crystal	symmetry	theory	cell volume per atom [Å³/atom]	measured
Zr₂RhZn₃	R-3m, no. 166	r²SCAN	16.4	-
Y6PdTe2	P-62m	r²SCAN+rVV10	27.0	-
SrSn4(PO4)6	R-3	r²SCAN	13.4	-
TmWO₄Br	P-1, no. 2	r²SCAN	17.4	-
LaHfSb	I4/mmm	r²SCAN+rVV10	27.6	-
Sc₃Co₂ZnIn₃	P-6, no. 174	r²SCAN	18.3	-
CsRbTcI₆	P312, no. 149	r²SCAN+rVV10	50.4	-
ordered RbMg₀.₅Cd₀.₅Cl₃	R-3m, no. 166	r²SCAN+rVV10	26.7	-
K₂NpCl₇	C2/c, no. 15	r²SCAN+U	31.9	-
Mg6In2Ga	C2/m	r²SCAN	22.0	-
Pt₈Zn₂Ga	C2/m, no. 12	r²SCAN	14.9	-
C₂₁H₁₆FN	P-1, no. 2	r²SCAN+rVV10	9.3	-
4H-lead diiodide	-	r²SCAN+rVV10	42.4	volume 41.84 Å³/atom (diffraction)
ZnGa₅Al₂	P-1, no. 2	r²SCAN	16.8	-
LuCu₄Al	Cmmm, no. 65	r²SCAN	14.6	-
Ac₃I₂O₁₀	I4/mmm, no. 139	r²SCAN	15.3	-
Zr5Pb3Se	P63/mcm	r²SCAN	22.4	-
Co₃Ni₄Pd	C2/m, no. 12	r²SCAN	11.2	-
K₂TlUTe₄	P2/m, no. 10	r²SCAN+rVV10	36.8	-
Sr₂CuIn	Amm2, no. 38	r²SCAN	32.8	-
AgPbUS₄	Imma, no. 74	r²SCAN+rVV10	24.1	-
V3CrC	C2/m	r²SCAN	11.6	-
Sr₃SnRuO₇	I4mm, no. 107	r²SCAN	13.7	-
Y₂TaC₂	C2/c, no. 15	r²SCAN	17.3	-